DFT results

Formula, Space group, System, experiment, Theory, Remark, Result
rhombohedral ScIn3O6, R3, "+2% uniaxial strain along [11-20], other dimensions held", -, DFT-PBEsol, doubtful, hole eff. mass (directional harmonic avg.) 1.918 mₑ
cubic Tl3IrF6, Fm-3m, -, -, DFT-PBEsol, -, hole eff. mass (directional harmonic avg.) 6.830 mₑ
WO3, Pm-3m, -1.5% uniaxial strain along [001], -, DFT-PBEsol, doubtful, hole eff. mass (directional harmonic avg.) 1.691 mₑ
rhombohedral LiFeC2O6, R32, -, -, PBE+D2, doubtful, hole eff. mass (directional harmonic avg.) 2.970 mₑ
tetragonal bismuth oxyselenide, I4/mmm, -, "hole mass = 0.3 m_e (single crystal, transverse, ARPES)", r2SCAN+D3(BJ), -, hole eff. mass (directional harmonic avg.) 0.524 mₑ
rhombohedral MgCdS2, R-3m, -, -, TASK, doubtful, hole eff. mass (directional harmonic avg.) 0.797 mₑ
orthorhombic Sr2OCl2, Cmmm, at 6 GPa, -, DFT-PBE, doubtful, hole eff. mass (directional harmonic avg.) 1.929 mₑ
CuInGeS4, I-4, -2.4% biaxial strain in the (001) plane, -, DFT (LDA), -, hole eff. mass (directional harmonic avg.) 0.374 mₑ; strain energy per atom 3.597 meV per atom; average in-plane stress (tensile positive) -1.170 GPa
orthorhombic W3MoSe8, Imm2, -2.25% biaxial strain in the (010) plane, -, DFT-PBE, doubtful, hole eff. mass (directional harmonic avg.) 0.591 mₑ
Sb4Se3Te3, -, two-dimensional structure, -, DFT-PBEsol, -, hole eff. mass (directional harmonic avg.) 0.439 mₑ
aluminum nitride, -, -, -, r2SCAN+D4, -, hole eff. mass (directional harmonic avg.) 0.683 mₑ
marcasite-type iron diselenide, Pnnm, -, -, DFT-PBEsol, -, hole eff. mass (directional harmonic avg.) 0.644 mₑ